InB3N4 (Amm2) | HSE06 | volume 10 Å³ per atom
VNiSi (Pnma) | MACE-MPA-0 (machine-learned potential) | volume 12 Å³ per atom
Ba3SSe2 (P-3m1), +1% biaxial strain in the (11-20) plane | PBEsol | volume 35 Å³ per atom
HfZrTiRuN4 (P2/m) | r²SCAN | volume 11 Å³ per atom
CO2 (R-3m) | LDA | volume 12 Å³ per atom [measured: CO2 (Pa-3): volume 14.82 Å³/atom (150 K, diffraction)]
NaCuMnSe2 (Cm), +0.8% biaxial strain in the (001) plane | r²SCAN | volume 21 Å³ per atom
Cr3S4 (R-3) | PBEsol | volume 15 Å³ per atom [measured: Cr3S4 (C2/m): volume 15.71 Å³/atom (diffraction)]
TaTcIrGa (P4_2/mmc) | PBEsol | volume 15 Å³ per atom
Ca3Sc2Cr2As2O5 (I4/mmm) | PBEsol | volume 15 Å³ per atom
Mo2WRu4Co (C2/m), at 5 GPa | PBEsol | volume 14 Å³ per atom
LiLuNiPb (F-43m), +1% biaxial strain in the (001) plane | MS-B86bl | volume 18 Å³ per atom
ordered SrTe0.5Se0.5 (P4/mmm) | AM05 | volume 30 Å³ per atom
YSn2 (Cmcm), -1.2% biaxial strain in the (001) plane | LDA | volume 24 Å³ per atom
In4SiS3 (Cmmm) | r2SCAN+D4 | volume 22 Å³ per atom
LuFeGe2 (Cmcm), -4.5% biaxial strain in the (001) plane | r2SCAN+rVV10 | volume 17 Å³ per atom
TiRh7 (Fm-3m), -2% biaxial strain in the (110) plane | GFN1-xTB (tight binding) | volume 14 Å³ per atom
Sr5Se4Te (I4/m) | rVV10 | volume 32 Å³ per atom
C15 YAl2 | r²SCAN | volume 20 Å³ per atom
MoNi5 (P-62m), at 10 GPa | SevenNet-l3i5 (machine-learned potential) | volume 11 Å³ per atom
HgGeH6 (Fm-3m) | LDA | volume 12 Å³ per atom
ordered InBr0.8I0.2 (C2/m) | PBEsol | volume 35 Å³ per atom
Pd5Ge (C2/m) | PBEsol | volume 15 Å³ per atom
ordered WS1.5Se0.5 (Cm), -1.2% biaxial strain in the (100) plane | r2SCAN+D3(BJ) | volume 18 Å³ per atom
OsIn2 (Fddd) | PET-OMAD-S (machine-learned potential) | volume 18 Å³ per atom
ordered Sn0.25Ge0.75Se0.75Te0.25 (Amm2), +1% biaxial strain in the (100) plane | HSE06 | volume 25 Å³ per atom
GdZnSi (P-6m2) | HSE06 | volume 20 Å³ per atom
MnFeZn4 (Immm) | PBEsol | volume 13 Å³ per atom
C18H10Cl2O2S2 (P-1), at 1 GPa | r2SCAN+D3(BJ) | volume 10 Å³ per atom [measured: C18H10Cl2O2S2 (P-1) at ambient pressure: volume 11.20 Å³/atom (130 K, diffraction)]
CaMn2O3 (Immm) | PET-OMat-S (machine-learned potential) | volume 12 Å³ per atom
Si (C2/m), +1.2% biaxial strain in the (010) plane | PBEsol | volume 21 Å³ per atom [measured: unstrained Si (Fd-3m): volume 20.02 Å³/atom (300 K, diffraction)]
V2Re7 (P-3m1), -1.6% biaxial strain in the (0001) plane | r2SCAN+SOC | volume 14 Å³ per atom
Ta5C4N (R-3m) | r²SCAN | volume 11 Å³ per atom